Crystal	Symmetry	Theory	Result	experimental value
ordered MgSnAs1.5P0.5	C2, No. 5	HSE	calculated least direct gap 1.49 eV	-
Ni(BF4)F2	C2/m, No. 12	HSE	calculated least direct gap 1.02 eV	-
BaSi5PN9	Cm	HSE	calculated least direct gap 5.50 eV; calculated band gap with spin-orbit coupling 5.25 eV	-
lithium bismuthate	Pnna, No. 52	r²SCAN	calculated least direct gap 1.28 eV	LiBiO3 (Pccn): optical gap = 1.7 eV (diffuse reflectance)
sulvanite-type copper tantalum selenide	P-43m, No. 215	HSE	calculated least direct gap 2.98 eV; calculated band gap with spin-orbit coupling 2.39 eV	band gap = 2.36 eV (powder, optical measurement)
delafossite silver aluminate	R-3m, No. 166	HSE	calculated least direct gap 4.15 eV; calculated band gap with spin-orbit coupling 2.79 eV	optical gap = 3.6 eV (powder, diffuse reflectance)
Sr4Ru2O9	P321, No. 150	HSE	calculated least direct gap 2.76 eV; calculated band gap with spin-orbit coupling 2.67 eV	-
LiHgZn2BS5	P1, No. 1	HSE	calculated least direct gap 3.25 eV	-
Ca3MgTe4	I4/mmm, No. 139	r²SCAN	calculated least direct gap 1.63 eV	-
K2(NO2)(NO3)	P-1, No. 2	HSE	calculated least direct gap 4.49 eV	-
ZnGa2GeAs4	P-42c, No. 112	HSE	calculated least direct gap 0.92 eV	-
ordered Cs2NiTe2.5S0.5	C2, No. 5	HSE	calculated least direct gap 1.57 eV; calculated band gap with spin-orbit coupling 1.18 eV	-
Sr9Bi2Te6	P-31m, No. 162	HSE	calculated least direct gap 1.34 eV; calculated band gap with spin-orbit coupling 0.64 eV	-
SbTe2	C2/m, No. 12	r²SCAN+D4	calculated least direct gap 0.69 eV	-
Cr5Si2O12	P-1, No. 2	r²SCAN+U+rVV10	calculated least direct gap 0.97 eV	-
RbTaTeO6	Imma, No. 74	HSE	calculated least direct gap 4.67 eV; density 6.01 g/cm³; energy above competing phases -92 meV/atom	-
ZnMoS4	I-4, No. 82	HSE	calculated least direct gap 1.48 eV	-
Na2GeS3	P2_1/c, No. 14	HSE	calculated least direct gap 3.68 eV; calculated band gap with spin-orbit coupling 3.68 eV	-
Al2SiSe	P-4m2	HSE	calculated least direct gap 1.30 eV	-
In7Te8Cl5	P321, No. 150	HSE	calculated least direct gap 1.69 eV; calculated band gap with spin-orbit coupling 1.50 eV	-
Rb3Ta2As4O12I	R-3, No. 148	HSE	calculated least direct gap 4.67 eV; calculated band gap with spin-orbit coupling 4.24 eV	-
Li4Ba3Cu2Ge2SiS12	C2, No. 5	HSE	calculated least direct gap 3.22 eV	-
ordered Cd0.5Zn0.5SnO3	Pmc2_1, No. 26	HSE	calculated least direct gap 2.78 eV; calculated band gap with spin-orbit coupling 2.72 eV	-
ordered In0.5Al0.5P	I-42d, No. 122	HSE	calculated least direct gap 2.35 eV; calculated band gap with spin-orbit coupling 2.33 eV	In0.5Al0.5P (alloy, F-43m): smallest direct gap = 2.69 eV (film, 5 K), smallest direct gap = 2.61 eV (film, 6e+17 carriers per cm³, p-type cladding layer in laser structure, photoreflectance)
NaLiSiB3	P6_3mc, No. 186	HSE	calculated least direct gap 2.01 eV	-
potassium bismuthate	R-3, No. 148	HSE	calculated least direct gap 2.88 eV; calculated band gap with spin-orbit coupling 2.80 eV; density 5.76 g/cm³; energy above competing phases -41 meV/atom	KBiO3 (phase not stated): band gap = 2.04 eV
Pb3Bi2S6	R-3m	HSE	calculated least direct gap 1.13 eV	-
Ag3SbO4	P4_122, No. 91	HSE	calculated least direct gap 1.46 eV; calculated band gap with spin-orbit coupling 1.04 eV	-
GeSi2O6	C2/c	HSE	calculated least direct gap 6.85 eV	-
Na3TeF	Pm-3m, No. 221	r²SCAN	calculated least direct gap 3.28 eV	-
rhenium ditelluride	P-1, No. 2	HSE	calculated least direct gap 1.11 eV; calculated band gap with spin-orbit coupling 0.82 eV	-
barium bismuth titanate	P1, No. 1	HSE	calculated least direct gap 3.97 eV	BaBi4Ti4O15 (orthorhombic Aurivillius, Cmc21): optical gap = 3.2 eV (direct, UV-vis absorption)